DFT results

compound	symmetry	case	method	remark	result	observed
MoSSe	-	isolated sheet, in-plane strain: +2%, biaxial	PBE0@PBE	doubtful	ionization energy 5.79 eV	-
CuPt-ordered InGaSb2	-	-	DFT-PBEsol	-	D_calc 5.624 g/cm³; average nearest-neighbour interatomic distance 2.694 Å	-
Ni2GeSi	#31	(010) in-plane biaxial strain of -1%	PET-OMat-S (machine-learned potential)	-	average volume per atom 12.8 Å³/atom	-
W2TiVO8	#35	-	PET-OMAD-S (machine-learned potential)	without LO-TO splitting	highest phonon wavenumber at q = 0 (without LO–TO splitting) 773 cm^-1	-
beta-NaS	P63/mmc	-0.5% biaxial strain in the (0001) plane	DFT-PBEsol	-	average volume per atom 21.4 Å³/atom	unstrained NaS (R-3m): volume = 26.23 Å³/atom (diffraction)
Hf4Zr2CS5	Cm	-	DFT-r2SCAN	doubtful	formation energy per atom -1.48 eV/atom	-
Ge2Bi2Te5	Cm	-	RPBE	doubtful: the gap is so narrow that the bands may be inverted	CBM effective mass 0.10 m_e	-
FeCoPt6	P4mm	-	DFT-PBEsol	-	calculated energy band gap 0.00 eV	-
Co3Fe2Ni	#25	-	MACE-MPA-0 (machine-learned potential)	-	bulk modulus B 163 GPa	-
Au3Al	#221	-	DFT-PBEsol	-	average volume per atom 16.5 Å³/atom	-
2H-tungsten telluride	#194	uniaxially strained by -0.75% along [1-100]	GW (G₀W₀@LDA)	-	calculated energy band gap 1.14 eV	WTe2 (6-layer polytype, Pmn21): band gap = 0.03 eV (film, doped, 2 layers, 10 K, ARPES)
NaBiZr2O6	#146	-	r²SCAN+rVV10	doubtful: it includes the strain energy of another functional's geometry	formation energy per atom -2.92 eV/atom	-
magnesia	-	isolated sheet	PBE+D3	-	ionization energy 5.02 eV	-
YNi4Al	P-6m2	-	DFT-PBE	-	electronic density of states near the Fermi level (within about 0.2 eV) 0.693 states/eV per atom	-
Hf3SnO8	#121	-	DFT-PBEsol	-	hole effective mass (harmonic mean over directions) 1.447 m_e	-
CuSnAl2S5	#156	-	rev-vdW-DF2	-	formation energy per atom -0.77 eV/atom	-
tantalum heminitride	#141	-	PW91	-	electronic density of states near the Fermi level (within about 0.2 eV) 0.391 states/eV per atom	-
SnPbSi	#156	lattice fixed to that of SnGeSi	DFT-r2SCAN	-	electronic density of states near the Fermi level (within about 0.4 eV) 0.139 states/eV per atom	-
SrCaTa2O6	#123	-	DFT-PBEsol	-	electronic density of states near the Fermi level (within about 0.2 eV) 0.245 states/eV per atom	-
GaAl2P3	#164	-	vdW-DF2	-	formation energy per atom -0.20 eV/atom	-
Ge4Si	C2/m	+0.8% biaxial strain in the (100) plane	DFT-PBE	-	average volume per atom 23.5 Å³/atom	-
BaPd2Bi2	#123	-	LAK	-	average volume per atom 30.2 Å³/atom	-
Hf2Zr3Ti3N8	#10	(001) in-plane biaxial strain of -1.5%	DFT-PBEsol	-	average volume per atom 10.6 Å³/atom	-
Ge2PBr	-	isolated sheet, uniaxial strain of -1.2% parallel to the shortest primitive vector	HSE06@PBE	-	calculated energy band gap 1.70 eV	-
TaSiGe2	R3m	-	DFT-PBEsol	-	D_calc 6.520 g/cm³; average nearest-neighbour interatomic distance 2.429 Å; lattice parameter a 3.829 Å; lattice parameter c 21.32 Å; ⟨d_NN⟩ (Ta site, 4-fold coordination) 2.538 Å	-
SrPbTi2O6	#25	(010) in-plane biaxial strain of -0.75%	DFT-PBEsol	-	E(ε) − E(0) 1.191 meV/atom; mean in-plane stress σ_∥ (positive = tensile) -1.869 GPa	-
B1-molybdenum mononitride	#225	-	DFT-PBEsol	-	formation energy per atom -0.25 eV/atom	MoN (phase not stated): formation enthalpy = -70 kJ/mol
Ga2TeSe	#160	external pressure of 2 GPa	PBE+D3(BJ)	-	lowest ω_opt(Γ) (< 0 if imaginary) 51.16 cm^-1	-
Cr2MoN3	#189	P-62m chemical order, 42% hetero-pairs	DFT-PBE	doubtful	total magnetic moment per atom 0.18 Bohr magnetons per atom	-
ZrNbN2	#187	-	SevenNet-l3i5 (machine-learned potential)	-	formation energy per atom -1.40 eV/atom	-
BiAlPAs	#160	lattice fixed to that of InAlPAs	DFT-r2SCAN	-	average nearest-neighbour interatomic distance 2.462 Å; ⟨d_NN⟩ (Bi site, 4-fold coordination) 2.694 Å	-
Co3NiSi8	#221	(110) in-plane biaxial strain of -1.5%	DFT-PBE	-	E(ε) − E(0) 5.955 meV/atom; mean in-plane stress σ_∥ (positive = tensile) -4.928 GPa	-